First-principles data

crystal	space group	system	method	incompressibility [GPa]	experiment
monoclinic Sr2TeO5	C2/c, monoclinic	-	SevenNet-0 (machine-learned potential)	89	-
TaWAl6	C2/m	-	PET-MAD-S 1.6 (machine-learned potential)	142	-
tetragonal ordered Hg0.5Zn0.5S	P4/mmm, tetragonal	-	PET-OMAD-S (machine-learned potential)	84	-
Al3PAs2	C222	-	GFN1-xTB (tight binding)	69	-
HfGeO4	Cmmm	-	SevenNet-0 (machine-learned potential)	206	HfGeO4 (I41/a): bulk modulus 242 GPa (high-pressure angle-dispersive powder X-ray diffraction)
cubic Mo	Im-3m, cubic	-	PBEsol	280	bulk modulus 262 GPa
cubic SrNbO3	Pm-3m, cubic	at the lattice parameters of SrFeO3	PBEsol	379	-
hexagonal WAl5	P6322, hexagonal	-	EAM (force field)	74	-
rock salt ScN	-	-	PBE	198	bulk modulus 221 GPa (powder, synchrotron XRD in a diamond anvil cell to 53.9 GPa)
cubic Te	Pm-3m, cubic	-	revPBE+D3(BJ)	62	Te (P3121): bulk modulus 23 GPa (measurement temperature between 1 and 300 K)
Sc2O2Se	I-4m2	-	LDA	132	-
cubic LiIn3	Pm-3m, cubic	at the lattice parameters of YIn3	r2SCAN	28	-
orthorhombic CoRuGeSi	Pmn21, orthorhombic	-	MACE-MPA-0 (machine-learned potential)	164	-
cubic perovskite YAlO3	-	-	PBEsol	215	YAlO3 (Pnma): bulk modulus 192 GPa (isothermal equation of state from diffraction to 8.8 GPa)
monoclinic LuYTa2O8	P2, monoclinic	-	SevenNet-l3i5 (machine-learned potential)	78	-
wurtzite CdS	-	-	r2SCAN	60	bulk modulus 64.3 GPa
trigonal ordered Sn0.125Si0.875C	P3m1, trigonal	-	PET-OMat-S (machine-learned potential)	190	-
monoclinic NaO3Cl	P21/m, monoclinic	-	PBEsol	25	NaO3Cl (P213): bulk modulus 25.6 GPa (single crystal, 298 K, from single-crystal elastic constants)
trigonal PbHgTe2	P3m1, trigonal	-	SevenNet-l3i5 (machine-learned potential)	25	-
orthorhombic Al3P2As	Imm2, orthorhombic	-	PBE+D4	83	-
cubic La3Pb	Pm-3m, cubic	-	r2SCAN	42	-
diamond-cubic Ge	Fd-3m, cubic	-	GFN1-xTB (tight binding)	69	bulk modulus 76 GPa (isotropic aggregate from single-crystal elastic data)
monoclinic Sc5In2N7	C2/m, monoclinic	38% unlike-species pairs, C2/m ordering	PET-OMat-S (machine-learned potential)	181	-
cubic YGa3N4	Pm-3m, cubic	at the lattice parameters of YSc3N4	PET-OMAD-S (machine-learned potential)	121	-